[PBE+D3] cubic CsCdCl₃ (space group Pm3̄m), +2% (001) biaxial strain: energy relative to the unstrained cell = 4.832 meV/atom, mean in-plane stress, positive in tension = 1.247 GPa
[PET-OMat-S (machine-learned potential)] RbCuTiN₂ (space group P4̄m2): elastic constant C11 = 169.0 GPa, elastic constant C12 = 75.64 GPa, elastic constant C13 = 23.82 GPa, elastic constant C33 = 113.1 GPa, elastic constant C44 = -5.08 GPa
[r2SCAN+rVV10] Ti₄Co₅Ni (space group P4/mmm) (remark: doubtful: it includes the strain energy of another functional's geometry): formation energy = -0.31 eV/atom
[PBE+D3(BJ)] Mg₇SSe₆ (space group Imm2): lowest optical phonon at the zone centre (negative if imaginary) = 19.62 cm⁻¹
[PET-OMAD-S (machine-learned potential)] PtPd (space group I4₁/amd), shear strain of +2.4% between the [001] and [110] directions: energy relative to the unstrained cell = 1.962 meV/atom, shear stress = 1.786 GPa
[LAK] WAl3N2 (space group Imm2): volume = 11.4 Å³/atom
[MEAM (force field)] L12 MnNi3 (space group Pm-3m), +1% uniaxial strain along [111]: energy relative to the unstrained cell = 0.825 meV/atom, uniaxial stress, positive in tension = 2.337 GPa
[PBE+D3(BJ)] TiCl₃ (space group P3̄1m): volume = 22.4 Å³/atom [measured: TiCl3 (R-3): volume = 24.04 Å³/atom (diffraction)]
[PET-OMat-S (machine-learned potential)] VTaO₄ (space group Cmmm): volume = 11.5 Å³/atom
[PBE+U] Mg₃Co₃B₄O₁₂ (space group R3): magnetic moment = 0.14 μB/atom
[DFT (PBE)] KLiTa₂O₆ (space group R3) (remark: doubtful): hole mass (harmonic mean over directions) = 1.867 m_e
[SCAN] GaSe, two-dimensional (2D) nanosheet, +0.75% equibiaxial in-plane strain: electron affinity = 3.81 eV